Computed values

When trigonal Sr₃SSe₂ in P3̄m1 is calculated with DFT-PBEsol, the directionally averaged hole effective mass (harmonic mean) is 0.458 m0, the Voigt–Reuss–Hill shear modulus is 30.82 GPa, the Young's modulus E in the Hill approximation is 76.08 GPa, the elastic stiffness c11 is 86.38 GPa and the elastic stiffness c12 is 24.40 GPa. We ran WC on hexagonal TiZrBSe in P6̄m2 and found that its near-Fermi-level density of states (DOS, window half-width ≈ 0.2 eV) is 0.521 states/eV per atom. When trigonal Bi₂O₂S in P3̄m1 (ε_biax = +2% in the (0001) plane) is calculated with DD-r²SCANH, the calculated Eg^dir is 2.716 eV. We ran DFT-PBEsol on orthorhombic Ag₂Sr₂AsPO₈ in Amm2 (+1% [010] uniaxial strain) and found that its static relative permittivity is 10.3. When beta-MoB2 in R-3m (at 5 GPa) is calculated with PET-MAD-S 1.6 (machine-learned potential), the cell volume per atom is 9.0 Å³ per atom. In experiments on MoB2 (P6/mmm) at ambient pressure, the volume is 8.36 Å³/atom (diffraction). We ran PET-OMat-S (machine-learned potential) on Y3PdZn2 in P4/mmm and found that its lowest q = 0 optical phonon frequency ν_opt (minus sign if imaginary) is 66.32 cm^-1. We ran DFT-r2SCAN on YScCuAg in F-43m and found that its near-Fermi-level density of states (DOS, window half-width ≈ 0.2 eV) is 0.620 states/eV per atom, its mean carrier speed at the Fermi energy is 4.977 10⁵ m/s, its isotropically averaged Drude plasma energy is 4.853 eV and its directionally averaged resistivity–mean free path product is 11.85 10⁻¹⁶ Ω m². We ran PBEsol+SOC on tetragonal ZnCo₂Sc₃ in P4/mmm and found that its total magnetic moment per atom is 0.00 μB/atom. We ran DFT-PBEsol on rhombohedral Sn₂Pb₃S₃Se₂ in R3m and found that its Voigt–Reuss–Hill shear modulus is 32.25 GPa, its Young's modulus E in the Hill approximation is 81.54 GPa, its elastic stiffness c11 is 98.32 GPa, its elastic stiffness c12 is 29.66 GPa, its elastic stiffness c13 is 44.82 GPa and its elastic stiffness c33 is 83.17 GPa. We ran DFT-r2SCAN on tetragonal AlPd₂Zr₂Sb in I4̄2d and found that its E_form is -0.86 eV per atom. We ran DFT-r2SCAN on tetragonal SnV₂ in I4/mmm (ε_biax = +2% in the (100) plane) and found that its cell parameter along the c axis is 9.056 Å, its density is 7.630 g/cc, its mean nearest-neighbor separation is 2.652 Å, its shortest Sn nearest-neighbour distance is 2.827 Å, its longest Sn bond length in the first coordination shell is 2.863 Å and its strain perpendicular to the (100) plane is -1.806 %. We ran RPA@r²SCAN on tetragonal CrHfN in P4/nmm and found that its E_form is -1.17 eV per atom. We ran DFT-HSE06 on Sc2PBi in P63/mmc (at 1 GPa) and found that its calculated band-gap energy is 0.00 eV. When hexagonal CuBiO₂ in P6₃/mmc is calculated with SevenNet-l3i5+D3(BJ) (machine-learned potential), the bulk modulus B is 105 GPa. We ran DFT-r2SCAN on LuYTa2O8 in P2 and found that its directionally averaged hole effective mass (harmonic mean) is 2.008 m0. When hexagonal PdLaTe in P6̄m2 is calculated with PET-OMat-S (machine-learned potential), the Voigt–Reuss–Hill shear modulus is 32.64 GPa, the Young's modulus E in the Hill approximation is 85.74 GPa, the elastic stiffness c11 is 136.9 GPa, the elastic stiffness c12 is 81.34 GPa, the elastic stiffness c13 is 45.12 GPa and the elastic stiffness c33 is 97.01 GPa.